Calculations on cubic SnAgNi2 (Fm-3m, cubic) (+3.6% isotropic strain within the (110) plane) with GGA-PBEsol yield a calculated bandgap energy of 0.00 eV.
Calculations on monoclinic ordered GeS0.5Se0.5 (Pm, monoclinic) (+3% isotropic strain within the (001) plane) with HSE06@PBE yield a calculated bandgap energy of 1.66 eV. When unstrained GeS0.5Se0.5 (alloy, Pnma) is measured, the band gap is 1.28 eV (optical absorption).